PBEsol run on In2Ga3Sb5 (Imm2) finished: formation enthalpy = -0.09 eV per atom
mBEEF run on Nb2AlMo (#123) finished: computed E_gap = 0.00 eV
PET-OMAD-S (machine-learned potential) run on MgPb4SSe4 (#160) finished: lowest ω_opt(Γ) (< 0 if imaginary) = -40.66 cm⁻¹
HSE06 run on KAuF6 (#166) finished: formation enthalpy = -1.52 eV per atom
r2SCAN run on CaFeOS (#4) finished: Γ-point frequency of the computational cell's topmost phonon branch = 585.6 cm⁻¹
r2SCAN+D3(BJ) run on S (#67), P = 0.5 GPa finished: volume per atom = 23.4 Å³/atom [expt.: S (Fddd) at ambient pressure: volume 25.32 Å³/atom (diffraction)]
r2SCAN run on In2Al2N3P (Cm), +0.5% uniaxial strain along [001] (remark: doubtful: the gap is so narrow that the bands may be crossed or inverted) finished: computed E_gap = 0.06 eV
r2SCAN+rVV10 run on MoNiCu2 (#99) finished: near-Fermi-level density of states (DOS, window half-width ≈ 0.2 eV) = 0.656 states/eV per atom, average Fermi velocity = 3.772 10⁵ m/s
HSE06 run on ScZn3 (#194) (remark: doubtful: it includes the strain energy of another functional's geometry) finished: formation enthalpy = -0.30 eV per atom
SevenNet-0 (machine-learned potential) run on Th2NSbO (#156) finished: lowest ω_opt(Γ) (< 0 if imaginary) = 77.48 cm⁻¹
RPA@r2SCAN run on AgAlS2 (#166) finished: formation enthalpy = -0.98 eV per atom
MS2 run on TiNbSiC (#187) finished: volume per atom = 13.3 Å³/atom
HSE06 run on MoTi2Al (#225), at the lattice parameters of MoMn2Al finished: near-Fermi-level density of states (DOS, window half-width ≈ 0.2 eV) = 0.505 states/eV per atom, average Fermi velocity = 4.294 10⁵ m/s
PBEsol run on HgCd6SeTe6 (#160) finished: Voigt–Reuss–Hill shear modulus = 13.89 GPa, VRH Young's modulus = 37.55 GPa, second-order elastic constant C11 = 64.67 GPa, second-order elastic constant C12 = 32.86 GPa, second-order elastic constant C13 = 29.17 GPa, second-order elastic constant C33 = 68.65 GPa
r2SCAN run on PtZn2Ga (#123) finished: volume per atom = 14.8 Å³/atom
LDA run on MgYSn2 (#123) finished: lowest ω_opt(Γ) (< 0 if imaginary) = 86.64 cm⁻¹
LDA run on Ga (R-3m), at 3 GPa finished: near-Fermi-level density of states (DOS, window half-width ≈ 0.4 eV) = 0.250 states/eV per atom
r2SCAN run on AlB2-type MnB2, under +3.38% shear between [0001] and [11-20] finished: near-Fermi-level density of states (DOS, window half-width ≈ 0.4 eV) = 0.145 states/eV per atom, Γ-point frequency of the computational cell's topmost phonon branch = 905.4 cm⁻¹, ΔE vs. the undeformed cell = 3.575 meV per atom, shearing stress = 4.278 GPa
PBEsol run on RuCo2NiSi8 (#123) (remark: without LO-TO splitting) finished: top zone-centre optical mode = 445 cm⁻¹
r2SCAN run on HfIrCuSn (#119) finished: computed E_gap = 0.21 eV
LDA run on MgY2Rh2 (Immm), at 1.5 GPa finished: computed E_gap = 0.00 eV
r2SCAN+rVV10 run on NbFeNiGa (I-4m2) finished: magnetic moment = 0.50 μB/atom
PBEsol run on AgCu2PSe4 (I-42m) finished: second-order elastic constant C44 = 25.14 GPa, Hill-averaged Poisson ratio = 0.365, polycrystalline longitudinal sound velocity = 4.151 km s⁻¹, transverse acoustic velocity v_T in polycrystalline form = 1.912 km s⁻¹, Debye temperature from elastic constants = 231.7 K
r2SCAN run on hexagonal WSi2 (P6222), +2% biaxial strain in the (10-10) plane finished: lattice constant c = 6.741 angstrom, volumetric mass density = 9.659 g cm⁻³, average nearest-neighbor distance ⟨d_NN⟩ = 2.595 angstrom, minimum first-shell coordination distance d_min of W = 2.607 angstrom, maximum distance from W to its first-shell neighbors = 2.703 angstrom, strain along the (10-10) plane normal = -0.893 % [expt.: unstrained WSi2 (CrSi2 type (C40), P6222): density 10.12 g/cm³ (X-ray density); unstrained WSi2 (CrSi2 type, hexagonal, P6222): a = 4.614, c = 6.414 Å (300 K)]
OFR2 run on Ba2SSe (R3m) finished: computed E_gap = 2.18 eV
AM05 run on MoAs2 (#12) finished: near-Fermi-level density of states (DOS, window half-width ≈ 0.2 eV) = 0.363 states/eV per atom
PET-MAD-S 1.6+D3(BJ) (machine-learned potential) run on La2YAlO6 (#148) finished: volume per atom = 12.9 Å³/atom
HISS run on MoZn2Al (#123) finished: near-Fermi-level density of states (DOS, window half-width ≈ 0.2 eV) = 0.328 states/eV per atom, average Fermi velocity = 6.060 10⁵ m/s
HSE06 run on In3Al2Sb5 (#119) finished: computed min. direct gap = 0.966 eV
vdW-DF3-opt2 run on Zr3S4Te2 (#156) finished: volume per atom = 24.8 Å³/atom
PET-OMat-S (machine-learned potential) run on VPt (#123), under biaxial strain of +1% in the (001) plane (remark: without LO-TO splitting) finished: top zone-centre optical mode = 209 cm⁻¹
PBEsol run on K2HgPbO4 (#10) (remark: doubtful: the gap is so narrow that the bands may be crossed or inverted) finished: computed min. direct gap = 0.269 eV